Computed values

According to LC-ωPBE, cubic KLaSi2O6 (Fm-3m) (remark: without LO-TO splitting) has a highest phonon wavenumber at q = 0 (without LO–TO splitting) of 857 cm-1.
At the PBEsol level, ScRhPtIn (I-4m2) shows an average volume per atom of 16.5 Å3/atom.
According to PET-MAD-S 1.6 (machine-learned potential), Mg4ZrAg (P4/mmm) (remark: without LO-TO splitting) has a highest phonon wavenumber at q = 0 (without LO–TO splitting) of 261 cm-1.
At the vdW-DF level, monoclinic Cu2CdSnSSe3 (Cm) (remark: doubtful: it includes the strain energy of another functional's geometry) shows an E_f of -0.35 eV per atom.
According to PET-MAD-S 1.6 (machine-learned potential), trigonal CaMg2PAs (P3m1) (remark: without LO-TO splitting) has a highest phonon wavenumber at q = 0 (without LO–TO splitting) of 313 cm-1.
According to PBEsol, orthorhombic Ag2GeTe3 (Imm2) (remark: without LO-TO splitting) has a highest phonon wavenumber at q = 0 (without LO–TO splitting) of 220 cm-1.
According to HSE06, tetragonal Sr5Ga (P4/mmm) (keeping the Ca5Ga lattice) has an electronic DOS in a window of about ±0.2 eV centered on the Fermi energy of 0.651 states/eV per atom.
According to PBEsol, hexagonal Sc2N (P6_3mc) (biaxially strained by +1.2% in the (11-20) plane) (remark: without LO-TO splitting) has a highest phonon wavenumber at q = 0 (without LO–TO splitting) of 470 cm-1.
At the r2SCAN level, tetragonal Y2IrCuC (P4/mmm) shows an electronic DOS in a window of about ±0.2 eV centered on the Fermi energy of 0.282 states/eV per atom, an isotropically averaged Drude plasma energy of 3.965 eV, an intraband plasma frequency ωp (E ∥ ab) of 3.858 eV, a c-axis Drude plasma frequency of 4.172 eV, a mean ρ0 × λ over crystal directions of 20.47 10⁻¹⁶ Ω m² and a ρ0λ within the basal plane of 22.04 10⁻¹⁶ Ω m².
At the rev-vdW-DF2 level, triclinic SnPbAuI7 (P1) shows an E_f of -0.70 eV per atom.
According to PET-MAD-S 1.6 (machine-learned potential), orthorhombic GeSiO4 (Cmmm) (biaxially strained by +1% in the (001) plane) has a strain energy of 2.316 meV/atom and a mean in-plane stress σ∥ (positive = tensile) of 4.234 GPa.
According to r2SCAN, rhombohedral CdZn4S3Se2 (R3m) has an average electron effective mass of 0.16 mₑ.
When TlCl (Pm-3m) is measured, the volume is 29.68 Å³/atom (diffraction). At the PET-OMAD-S (machine-learned potential) level, B1 TlCl shows an average volume per atom of 31.7 Å3/atom.
At the MACE-MPA-0 (machine-learned potential) level, TiAg3 (P63/mmc) (-1% biaxial strain in the (0001) plane) (remark: without LO-TO splitting) shows a highest phonon wavenumber at q = 0 (without LO–TO splitting) of 190 cm-1.
At the r2SCAN level, tetragonal Al4NAs2Sb (I-4) (remark: without LO-TO splitting) shows a highest phonon wavenumber at q = 0 (without LO–TO splitting) of 559 cm-1.
At the PBEsol level, trigonal Zn6SSe4Te (P3m1) shows a wavenumber of the lowest-lying optical phonon at the Brillouin zone centre (negative if imaginary) of 30.15 cm-1, a lattice thermal conductivity at 300 K, averaged over x, y and z of 9.492 W m-1 K-1, an in-plane (⊥ c) lattice thermal conductivity at 300 K of 10.51 W m-1 K-1 and an average κL at 300 K (isotopically pure) of 9.857 W m-1 K-1.
At the MACE-MPA-0 (machine-learned potential) level, tetragonal Fe4Pt5 (I4/mmm) shows an E_f of -0.17 eV per atom.
At the PBEsol level, cubic H4PF (P-43m) shows an ω_max(Γ) of the simulation cell of 2179 cm-1.
According to r2SCAN, ZnTlAlSeTe3 (P1) has a wavenumber of the lowest-lying optical phonon at the Brillouin zone centre (negative if imaginary) of 49.94 cm-1.
At the PET-OMat-S (machine-learned potential) level, monoclinic Cu2Au2Ag (C2/c) (biaxially strained by -0.75% in the (001) plane) shows a wavenumber of the lowest-lying optical phonon at the Brillouin zone centre (negative if imaginary) of 30.96 cm-1.
According to PBEsol, monoclinic Sc4PAsBi2 (P2/m) (at a pressure of 0.5 GPa) has an average volume per atom of 22.1 Å3/atom.
At the r2SCAN level, tetragonal Zr2Ti2GeSi (P4mm) shows a calculated electronic band gap of 0.00 eV.
According to optB88-vdW, tetragonal Mo3In (P4/mmm) has a bulk modulus B of 164 GPa.
At the HSE06 level, orthorhombic YScN2 (Cmmm) shows a calculated lowest direct bandgap of 1.131 eV and a directional harmonic mean hole mass ⟨1/mh*⟩⁻¹ of 0.354 mₑ.